Calculated properties

AgAlS2 (R-3m) by r2SCAN+rVV10 => volume 17.1 Å³/atom; vs measured: AgAlS2 (P3m1): volume 18.14 Å³/atom (diffraction)
Ca3Hf3O12Y2 (P1, No. 1) by DFT (r2SCAN) => volume 13.1 Å³/atom
KLi2WO3F3 (Immm) by r2SCAN+rVV10 => volume 12.3 Å³/atom
antifluorite Br6K2Re (Fm-3m, No. 225) by r2SCAN+rVV10 => volume 30.4 Å³/atom; vs measured: volume 31.65 Å³/atom (diffraction)
CuNiGaO4 (Imma) by DFT (r2SCAN) => volume 9.9 Å³/atom
Fe2Ge2La (I4/mmm, No. 139) by DFT-PBE => volume 17.7 Å³/atom
RbMn4SbTe3 (Cmcm) by r2SCAN+rVV10 => volume 32.6 Å³/atom
GeIrNiZn2 (P3m1, No. 156) by DFT (r2SCAN) => volume 14.7 Å³/atom